Simulation summary

## zinc-blende gallium phosphide
LDA results
atomic volume: 19.9 Å³/atom
lab value: volume = 20.24 Å³/atom (diffraction)

## Al2GaF9 [P-3m1]
SevenNet-0 (machine-learned potential) results
atomic volume: 12.7 Å³/atom